MgBeCd₄Se₂Te₄ in C2 ([010] axis strained uniaxially by +2%) was studied in HSE06, where its theoretical smallest direct gap equals 1.709 eV.
Li₂CaGeSe₂S₂ in Fmm2 was studied in DSH, where its theoretical smallest direct gap equals 3.434 eV.
Within r²SCAN, CdGaPSe in R3m is found to have a theoretical smallest direct gap of 1.051 eV.
Within PBEsol, RbLiCaSe₂ in I-4m2 is found to have a theoretical smallest direct gap of 2.833 eV.
ZrTiS4 in P-3m1 (-0.75% biaxial strain in the (0001) plane) was studied in HSE06+D3(BJ), where its theoretical smallest direct gap equals 1.270 eV.
RbBaAs in P4/nmm was studied in SCAN, where its theoretical smallest direct gap equals 1.055 eV.
Ag₂CuAsO₄ in P1 was studied in HSE06, where its theoretical smallest direct gap equals 1.562 eV and its hole mass (harmonic mean over directions) equals 2.672 m_e.
ordered Rb₀.₅K₁.₅ZnAsH in Pm ([001] axis strained uniaxially by -3.6%) was studied in M06-SX, where its theoretical smallest direct gap equals 2.570 eV.
MgAg₂SnS₄ in P-42m was studied in r2SCAN+rVV10, where its theoretical smallest direct gap equals 0.909 eV.
B1 zinc oxide (uniaxially strained by +1% along [001], zero transverse strain) was studied in r2SCAN50, where its theoretical smallest direct gap equals 7.717 eV, its energy relative to the unstrained cell equals 0.869 meV/atom and its uniaxial stress, positive in tension equals 2.907 GPa. Measurements on unstrained ZnO (wurtzite, P63mc) find a band gap of 3.37 eV.
MgZn3Se2Te2 in Amm2 was studied in vdW-DF3-opt1, where its theoretical smallest direct gap equals 0.941 eV.
Within DD-r2SCANH, β-white phosphorus (pressurized to 0.5 GPa) is found to have a theoretical smallest direct gap of 4.141 eV. As measured, P (fibrous red phosphorus, P-1) at ambient pressure has a band gap of 1.9 eV.
Within SCAN0, LiAgS in F-43m is found to have a theoretical smallest direct gap of 2.267 eV.
Within HSE06, Al6N5P in P31m is found to have a theoretical smallest direct gap of 4.408 eV.
aluminum nitride in P4₂/mnm was studied in HSE06, where its theoretical smallest direct gap equals 5.252 eV. In experiments on AlN (F-43m), the smallest direct gap is 5.93 eV (film, spectroscopic ellipsometry).
aluminum monotelluride in R3m was studied in r2SCAN+rVV10, where its theoretical smallest direct gap equals 2.167 eV.
Within revPBE0, BeLi₂SiTe₄ in I-4 is found to have a theoretical smallest direct gap of 3.385 eV.
CaIn₂SnO₆ in R3 (pressurized to 12 GPa) was studied in HISS, where its theoretical smallest direct gap equals 5.001 eV.
Within DD-r2SCANH, B3 lithium chloride is found to have a theoretical smallest direct gap of 9.493 eV. Measurements on LiCl (Fm-3m) find a band gap of 9.4 eV.
Within evGW0@r2SCAN, Be₃ZnSe₃Te in Pm is found to have a theoretical smallest direct gap of 3.296 eV.
Within GLLB-SC, ordered Hg₀.₂₅Zn₀.₇₅S₀.₅Se₀.₅ in Pm ([100] axis strained uniaxially by +3%) is found to have a theoretical smallest direct gap of 1.492 eV.
BaSr₃SbBr₅ in Imm2 (biaxial ε_∥ = -0.8%, (010) plane) was studied in DSH, where its theoretical smallest direct gap equals 2.899 eV.
Within CAM-B3LYP, ordered Hf₀.₅Zr₀.₅S₂ in P2/m (uniaxially strained by -3% along [010], zero transverse strain) is found to have a theoretical smallest direct gap of 4.149 eV.
Within r2SCAN+D4, Zn3Al2Te6 in R3 is found to have a theoretical smallest direct gap of 2.092 eV.